Simulation summary

Within PET-OMat-S (machine-learned potential), Pt2Co (I4/mmm, No. 139) is found to have an energy of formation of -0.11 eV/atom.

The (010) facet of NiNb2As (P2_1/m, No. 11) (t_film = 5.4 Å) was studied in PBEsol, where its density of states within about 0.2 eV of the Fermi level equals 0.930 states/eV per atom.

AgSbF6 (silver(I) hexafluoroantimonate) (Fm-3m, No. 225) was studied in PBEsol, where its energy of formation equals -2.00 eV/atom.

PbCs2Cl2IBr (Fmm2, No. 42) was studied in LAK (remark: doubtful: it includes the strain energy of another functional's geometry), where its energy of mixing from Cs2PbCl2Br2 and Cs2PbCl2I2 in the I4/mmm structure equals 3.065 meV/atom.

Mg2IrZn2 (C2/c) was studied in r2SCAN, where its energy of formation equals -0.29 eV/atom.

Within HSE06, Zr substituting for Al in WAlO4 (C2/m) (1 in 6) (remark: doubtful: the cell's symmetry or starting geometry may have kept it from a lower structure) is found to have a computed widest gap near the Fermi level of 0.717 eV, a computed gap between filled and empty levels of 0.136 eV, a net spin moment of the cell of 3 μB and a largest spin moment on one atom of 0.539 μB.

The (10-10) surface of Ti6PtTe2 (P-62m) (6.2 Å film) was studied in r2SCAN, where its mean distance to the nearest neighbour equals 2.640 Å, its distance between the film's outermost nuclei equals 4.501 Å and its shortest distance between two atoms equals 2.466 Å.

Within r²SCAN+rVV10+SOC, a neutral Sn-site vacancy (VSn) (site 1 of 2) in Sn2PbS3 (P-1, No. 2) (36-atom host supercell, chemical potentials taken from the elemental phases) (remark: doubtful: it includes the strain energy of another functional's geometry) is found to have a defect formation energy of 2.30 eV.

A free-standing 2D crystal of PtS2 (platinum disulphide) (Pbca, No. 61) (2-layer-thick film) was studied in LDA, where its ionization energy equals 5.68 eV.

In the lab, CdSnO3 (R-3) shows a band gap of 3.07 eV (ilmenite). ilmenite cadmium metastannate (R-3, No. 148) was studied in HSE06, where its computed band gap equals 2.80 eV.

The (010) facet of NiZrGe (Pnma, No. 62) (t_film = 7.7 Å) was studied in r2SCAN, where its surface energy equals 2.24 J/m2.

Ag-site W (WAg) (5-fold site) in Ag6GeSO8 (I4_1/amd, No. 141) (1 in every 12 substituted) was studied in r2SCAN (remark: doubtful: the moment doesn't fit the electron count, so bands are partly filled on this k-mesh), where its net spin moment of the cell equals 1.148 μB and its largest spin moment on one atom equals 0.392 μB.

Within HISS, the (110) surface of SrCa2Au3 (P4/mmm) (7.7 Å film) is found to have a work function of 2.73 eV.

Within HISS, O-site H (HO) in scheelite-type strontium molybdate(VI) (6.25% H doping) (remark: doubtful) is found to have a computed widest gap near the Fermi level of 3.166 eV.

A neutral Pd-site vacancy (VPd) in Pd2ZrSr (P4/mmm, No. 123) (supercell of 32 atoms) was studied in PBEsol, where its density of states within about 0.4 eV of the Fermi level equals 0.648 states/eV per atom.

Within r2SCAN, the (101) facet of AlPd2 (I4/mmm, No. 139) (t_film = 14.1 Å) is found to have a work function of 4.39 eV.

Within PBEsol, the (10-10) surface of SrCu3Si2 (P63/mmc) (3.5 Å film) is found to have a computed band gap of 0.00 eV.

In4Ag4Te3Se5 (P1, No. 1) was studied in EV93, where its computed band gap equals 0.67 eV.

Fe5Mn6Ge (Cmmm, No. 65) was studied in optPBE-vdW, where its net moment equals 1.40 μB/atom.

A neutral Al-site vacancy (VAl) in Al2Zr8C3N3 (P-3m1, No. 164) (supercell of 48 atoms) was studied in MVS, where its density of states within about 0.4 eV of the Fermi level equals 0.321 states/eV per atom.

Within PBEsol, Ti substituting for Sc in Sc2CdSe4 (I41/amd) (1 in 8) is found to have a lattice constant a of 7.877 Å, a lattice constant c of 11.11 Å, a mean distance from the doped site to its 6 nearest neighbours of 2.597 Å and a change in volume per atom of -1.109 %.

Ga-site Si (SiGa) (next to 4 N) in AlGa3N3As (Cm, No. 8) (8.33% Si doping) was studied in PBEsol, where its density of states within about 0.4 eV of the Fermi level equals 0.106 states/eV per atom.

Cu4Pd8ScY3 (Immm, No. 71) was studied in r2SCAN, where its density equals 8.904 g/cm³, its mean distance to the nearest neighbour equals 2.779 Å, its lattice constant a equals 5.887 Å, its lattice constant b equals 7.624 Å, its lattice constant c equals 11.78 Å and its mean distance from Sc to its 12 nearest neighbours equals 2.813 Å.

GaCuZr (Pnma, No. 62) was studied in HISS, where its computed band gap equals 0.00 eV.

Within r²SCAN+SOC, Ta-site vanadium (site 3 of 3) in Al2Ta5ZrC4 (P-3m1, No. 164) (1 in every 20 substituted) (remark: doubtful: it includes the strain energy of another functional's geometry) is found to have a substitution energy of 0.66 eV.

Within HSE06, a film with its surfaces parallel to the (100) planes of InTlSe (thickness ≈ 11 Å, indices referred to the ordered cell, Ag substituted for the outermost Tl) is found to have a computed smallest direct gap of 0.857 eV.

Within r²SCAN+D3(BJ), In3GaTe2Se2 (Pm) is found to have an energy of formation of -0.52 eV/atom.

In experiments on undoped GaTaO4 (P2/c), the band gap is 4.61 eV (powder, diffuse reflectance). Within HSE06, the neutral O self-interstitial (O_i) in GaTaO4 (gallium orthotantalate) (Pnc2, No. 30) (supercell of 24 atoms) is found to have a computed widest gap near the Fermi level of 5.235 eV and a computed gap between filled and empty levels of 5.235 eV.

A (110) film of Nb2WMo (about 9 Å thick, with Ta for the outermost Mo) was studied in PBEsol, where its mean distance to the nearest neighbour equals 2.725 Å, its height between the outermost atoms equals 6.820 Å and its distance from a replaced site to the nearest atom of the rest of the film equals 2.793 Å.

The (010) facet of ZnCd3Se3Te (Cm, No. 8) (t_film = 4.3 Å) was studied in r2SCAN, where its ionization energy equals 6.07 eV.

Cu-site Ta (TaCu) in delafossite CuScO2 (R-3m, No. 166) (1 in every 7 substituted) was studied in r2SCAN, where its net spin moment of the cell equals 2 μB.

Within HSE06, Sr2FeO3 (Immm) (remark: doubtful: it includes the strain energy of another functional's geometry) is found to have an energy of formation of -2.40 eV/atom.